Simulation summary

Compound & Symmetry & System & observed & Method & Result \\
\hline
CdBiO3 & R3 & - & - & SevenNet-l3i5 (machine-learned potential) & bulk modulus 94 GPa \\
In3GaAl2AsP5 & Cm & - & - & GW (G0W0 from r²SCAN) & calculated band gap 2.16 eV \\
Lu2Si2O7 & C2/m & - & optical gap 7.15 eV (10 K, exciton peak in synchrotron VUV luminescence excitation) & r²SCAN+rVV10 & calculated widest gap near the Fermi level 5.185 eV; calculated gap between filled and empty levels 5.185 eV \\
TiTa2AlC2 & P6_3/mmc & neutral carbon vacancy (V_C), 48-atom simulation cell, with respect to the elemental phases & - & MACE-MPA-0 (machine-learned potential) & formation energy 2.15 eV \\